DFT results

According to vdW-DF2, NbS3-I [P-1] (remark: doubtful: it includes the strain energy of another functional's geometry) has an energy of formation of -0.9 eV per atom. In experiments on Si3N4 (P31c), the formation enthalpy is -828.7 kJ/mol, or -1.227 eV/atom (powder, 298.15 K, fluorine combustion calorimetry). At the BLYP level, alpha-trisilicon tetranitride (remark: doubtful: it includes the strain energy of another functional's geometry) shows an energy of formation of -1.0 eV per atom. According to r2SCAN+rVV10, SnHf2 [I4/mmm] (remark: doubtful: it includes the strain energy of another functional's geometry) has an energy of formation of -0.4 eV per atom. At the WC level, PdMg3Ca2 [R-3m] shows an energy of formation of -0.3 eV per atom. At the PET-MAD-S 1.6 (machine-learned potential) level, AuFr5Br4 [I4/mmm] shows an energy of formation of -1.6 eV per atom. According to GGA-PBEsol, RhRuNbSc [F-43m] has an energy of formation of -0.5 eV per atom. According to SevenNet-l3i5 (machine-learned potential), CoNi2Cu [I4/mmm] has an energy of formation of 0.1 eV per atom. At the r²SCAN level, Zn3Ca2Ge [Pmc2_1] shows an energy of formation of -0.5 eV per atom. At the GGA-PBEsol level, Ag3Y2LaMg3 [Amm2] shows an energy of formation of -0.3 eV per atom. At the HSE level, Cu2YMg4 [R-3m] (remark: doubtful: it includes the strain energy of another functional's geometry) shows an energy of formation of -0.1 eV per atom. According to PET-MAD-S 1.6 (machine-learned potential), Sc4CSn2 [I4/mmm] has an energy of formation of -0.8 eV per atom. At the GGA-PBEsol level, Ga2Al5N7 [Imm2] shows an energy of formation of -1.2 eV per atom.